At the r2SCAN level, ZrRhCu (Cmcm) shows a volume of 16 Å³ per atom. At the PBEsol level, Y3TaN4 (Cmmm) shows a formation energy of -1.7 eV per atom. At the r2SCAN level, InAlN2 (P3m1) shows a bulk modulus of 168 GPa. According to r2SCAN, the (0 1 1) surface plane of VFeAs2 (Pmc2_1) has an adsorption energy of H by r2SCAN of -0.59 eV, an adsorption energy of OH by r2SCAN of -1.775 eV and an adsorption energy of H less that of OH by r2SCAN of 1.19 eV. At the G0W0 with spin-orbit coupling level, AgZn2AlSe4 (I-4) shows a computed band gap of 2.3 eV. At the HSE06 level, rucklidgeite (PbBi2Te4) (R-3m) shows a computed band gap of 0.9 eV. When it is measured, the band gap is 0.23 eV (an indirect gap, at 17 K, by angle-resolved photoemission, on a single crystal). At the r2SCAN+rVV10 level, NaSc3Se4 (R-3m) shows a net magnetic moment of 0.0 μB per atom. According to r2SCAN+rVV10, MnZrI6 (P-31c) has a volume of 37 Å³ per atom.